DFT results

compound, space group, theory, result, experiment
PbSb₂Te₄, R3̄m, optB86b-vdW, magnetic moment per atom 0.0 μ_B/atom, -
NiSnZr half-Heusler, -, DFT-r2SCAN, "theoretical smallest direct band-gap energy E_g,dir 1.16 eV", "smallest direct gap 1.0 eV (half-Heusler, single crystal, optical reflectivity with Kramers-Kronig analysis)"
Bi₂MgMn₂, P3̄m1, r2SCAN+rVV10, maximum local moment m_max 4.30 μ_B; magnetization 0.00 T; energy gain of the FM state over the most stable alternative spin configuration -198 meV per magnetic atom, -
Bi₂NaTl, P4/mmm, r2SCAN+rVV10, magnetic moment per atom 0.0 μ_B/atom, -